First-principles data

LaCu2 (P6/mmm) (+2.4% uniaxial strain along [0001]) was studied in PBE, where its density of states within about 0.2 eV of the Fermi level equals 0.601 states/eV per atom, its mean Fermi velocity equals 5.469 10⁵ m/s, its energy relative to the unstrained cell equals 2.027 meV/atom and its uniaxial stress, positive in tension equals 1.229 GPa.

tantalum vanadium nitride (Ta2VN3) (P-6m2) (on the lattice of Ta2NbN3) was studied in PBEsol, where its density of states within about 0.2 eV of the Fermi level equals 0.075 states/eV per atom.

rhombohedral Sb (-0.5% uniaxial strain along [1-100]) was studied in LDA (VWN) (remark: doubtful), where its density of states within about 0.2 eV of the Fermi level equals 0.080 states/eV per atom.

Al1 As1 Ga1 N1 (Pmm2) was studied in PBE, where its density of states within about 0.2 eV of the Fermi level equals 0.155 states/eV per atom and its mean Fermi velocity equals 4.597 10⁵ m/s.

Within r²SCAN, HfMoN2 (P-6m2) is found to have a density of states within about 0.2 eV of the Fermi level of 0.546 states/eV per atom, a mean Fermi velocity of 2.583 10⁵ m/s, a shear modulus (Hill average) of 138.8 GPa, a Young's modulus (Hill average) of 361.4 GPa, an elastic constant C11 of 499.5 GPa and an elastic constant C12 of 197.6 GPa.

As measured, Ir (Fm-3m) has a product of resistivity and mean free path of 3.8 10⁻¹⁶ Ω m² (film, 295 K, by Fuchs' model, Fuchs-Sondheimer fit of resistivity against thickness). Within LDA, fcc Ir (Fm-3m) is found to have a density of states within about 0.2 eV of the Fermi level of 0.891 states/eV per atom, a mean Fermi velocity of 8.074 10⁵ m/s, a Drude plasma energy (mean over directions) of 10.78 eV and a resistivity times mean free path, ρλ (mean over directions) of 3.684 10⁻¹⁶ Ω m².

Within PBEsol, nickel lead selenide (Ni3Pb2Se2) (R-3m) (on the lattice of Ni3Pb2S2) is found to have a density of states within about 0.2 eV of the Fermi level of 0.610 states/eV per atom.

AuCu3-type ScIn3 (Pm-3m) was studied in PBEsol, where its density of states within about 0.2 eV of the Fermi level equals 0.479 states/eV per atom, its shear modulus (Hill average) equals 26.50 GPa, its Young's modulus (Hill average) equals 70.09 GPa, its elastic constant C11 equals 102.0 GPa, its elastic constant C12 equals 47.70 GPa and its elastic constant C44 equals 26.09 GPa.

Pt2Al3 intermetallic (P-3m1) was studied in LAK, where its density of states within about 0.2 eV of the Fermi level equals 0.163 states/eV per atom.

Within PBEsol, CsCl-type TaMo is found to have a density of states within about 0.2 eV of the Fermi level of 0.581 states/eV per atom, a mean Fermi velocity of 8.092 10⁵ m/s, a shear modulus (Hill average) of 89.02 GPa, a Young's modulus (Hill average) of 238.6 GPa, an elastic constant C11 of 411.9 GPa and an elastic constant C12 of 167.2 GPa.

Within PBE, MoB (P-6m2) is found to have a density of states within about 0.2 eV of the Fermi level of 0.929 states/eV per atom and a mean Fermi velocity of 4.008 10⁵ m/s.

Al1 As2 N1 Sb2 (I-4m2) was studied in SCAN, where its density of states within about 0.2 eV of the Fermi level equals 0.360 states/eV per atom.

Within PBEsol, MoW7 (Im-3m) is found to have a density of states within about 0.2 eV of the Fermi level of 0.473 states/eV per atom.

TaIrCo2 (P4/mmm) was studied in r²SCAN, where its density of states within about 0.2 eV of the Fermi level equals 0.622 states/eV per atom and its mean Fermi velocity equals 3.504 10⁵ m/s.

TaW3 intermetallic (Cmmm) was studied in LDA, where its density of states within about 0.2 eV of the Fermi level equals 0.382 states/eV per atom and its mean Fermi velocity equals 7.853 10⁵ m/s.

Within LDA, bcc Nb (+0.75% biaxial strain in the (001) plane) is found to have a density of states within about 0.2 eV of the Fermi level of 1.474 states/eV per atom, a mean Fermi velocity of 5.737 10⁵ m/s, an energy relative to the unstrained cell of 1.327 meV/atom and a mean in-plane stress, positive in tension of 1.808 GPa.

lanthanum cobalt boride (LaCo2B2) (I4/mmm) (+3% uniaxial strain along [001]) was studied in r²SCAN, where its density of states within about 0.2 eV of the Fermi level equals 0.429 states/eV per atom, its Drude plasma energy (mean over directions) equals 3.830 eV, its Drude plasma energy (in the basal plane) equals 3.648 eV, its Drude plasma energy (along c) equals 4.170 eV, its resistivity times mean free path, ρλ (mean over directions) equals 14.33 10⁻¹⁶ Ω m² and its resistivity times mean free path, ρλ (in the basal plane) equals 15.61 10⁻¹⁶ Ω m².

In experiments on RuAl (Pm-3m), the shear modulus is 106 GPa (polycrystal, experimental column of Table 8) and the Young's modulus is 267 GPa (B2). B2 RuAl was studied in PBEsol, where its density of states within about 0.2 eV of the Fermi level equals 0.778 states/eV per atom, its mean Fermi velocity equals 5.671 10⁵ m/s, its shear modulus (Hill average) equals 115.7 GPa, its Young's modulus (Hill average) equals 295.5 GPa, its elastic constant C11 equals 340.9 GPa and its elastic constant C12 equals 161.6 GPa.

TaNb2N3 (P-6m2) was studied in r²SCAN, where its density of states within about 0.2 eV of the Fermi level equals 0.061 states/eV per atom.

Within r²SCAN, CsCl-type MgRh (Pm-3m) (remark: doubtful) is found to have a density of states within about 0.2 eV of the Fermi level of 0.500 states/eV per atom and a mean Fermi velocity of 7.142 10⁵ m/s.

Within AM05, NiAs-type ScTe (P6_3/mmc) is found to have a density of states within about 0.2 eV of the Fermi level of 0.790 states/eV per atom and a mean Fermi velocity of 3.122 10⁵ m/s.

TiAgCuW (P4mm) was studied in PBE, where its density of states within about 0.2 eV of the Fermi level equals 0.807 states/eV per atom, its mean Fermi velocity equals 3.134 10⁵ m/s and its spin polarisation near the Fermi level equals -6.96 %.

Within r2SCAN+SOC, IrCu2 intermetallic (I4/mmm) is found to have a density of states within about 0.2 eV of the Fermi level of 0.657 states/eV per atom and a mean Fermi velocity of 4.106 10⁵ m/s.

Within LDA, CaCu2Si2 (I4/mmm) is found to have a density of states within about 0.2 eV of the Fermi level of 0.295 states/eV per atom.

Experiment gives ZrN (Fm-3m) a plasma energy of 7.35 eV (film, 295 K, Drude-Lorentz fit to published optical spectra). zirconium nitride (ZrN) (Fm-3m) (on the lattice of ZrC) was studied in PBEsol, where its density of states within about 0.2 eV of the Fermi level equals 0.357 states/eV per atom, its mean Fermi velocity equals 9.697 10⁵ m/s, its Drude plasma energy (mean over directions) equals 8.414 eV and its resistivity times mean free path, ρλ (mean over directions) equals 6.917 10⁻¹⁶ Ω m².

Measurements on NiSi2 (Fm-3m) at ambient pressure find a plasma energy of 4.6 eV (Drude fit to optical constants). Within r²SCAN, NiSi2 (Fm-3m) (at 10 GPa) is found to have a density of states within about 0.2 eV of the Fermi level of 0.260 states/eV per atom, a mean Fermi velocity of 6.347 10⁵ m/s, a Drude plasma energy (mean over directions) of 5.209 eV and a resistivity times mean free path, ρλ (mean over directions) of 14.48 10⁻¹⁶ Ω m².

Within PBEsol, yttrium carbide (Y2C) (R-3m) is found to have a density of states within about 0.2 eV of the Fermi level of 0.932 states/eV per atom, a mean Fermi velocity of 2.285 10⁵ m/s, a Drude plasma energy (mean over directions) of 2.615 eV, a Drude plasma energy (in the basal plane) of 2.944 eV, a Drude plasma energy (along c) of 1.783 eV and a resistivity times mean free path, ρλ (mean over directions) of 17.52 10⁻¹⁶ Ω m².

Within PBEsol+D3(BJ), calcium lead phosphide (CaPb2P2) (P-3m1) (on the lattice of CaCd2P2) is found to have a density of states within about 0.2 eV of the Fermi level of 0.315 states/eV per atom.

gold zinc arsenide (AuZnAs) (F-43m) was studied in PBEsol, where its density of states within about 0.2 eV of the Fermi level equals 0.259 states/eV per atom and its mean Fermi velocity equals 7.677 10⁵ m/s.

Experiment gives unstrained Al (Fm-3m) a plasma energy of 15 eV and a product of resistivity and mean free path of 7.6 10⁻¹⁶ Ω m² (single crystal, by Fuchs' model, residual resistivity against thickness). Within PBEsol, Al (Fm-3m) (+1% uniaxial strain along [110]) is found to have a density of states within about 0.2 eV of the Fermi level of 0.388 states/eV per atom, a mean Fermi velocity of 14.89 10⁵ m/s, a Drude plasma energy (mean over directions) of 12.44 eV, a resistivity times mean free path, ρλ (mean over directions) of 5.015 10⁻¹⁶ Ω m², an energy relative to the unstrained cell of 0.826 meV/atom and a uniaxial stress, positive in tension of 1.304 GPa.

Within PBEsol, B1 ZrC (+1.5% biaxial strain in the (001) plane) is found to have a density of states within about 0.2 eV of the Fermi level of 0.153 states/eV per atom, a mean Fermi velocity of 5.464 10⁵ m/s, a Drude plasma energy (mean over directions) of 3.203 eV, a Drude plasma energy (in the basal plane) of 3.222 eV, a resistivity times mean free path, ρλ (mean over directions) of 30.54 10⁻¹⁶ Ω m² and a resistivity times mean free path, ρλ (in the basal plane) of 29.58 10⁻¹⁶ Ω m².

Within r²SCAN, bcc Cr (at 6 GPa) is found to have a density of states within about 0.2 eV of the Fermi level of 0.605 states/eV per atom and a mean Fermi velocity of 5.795 10⁵ m/s.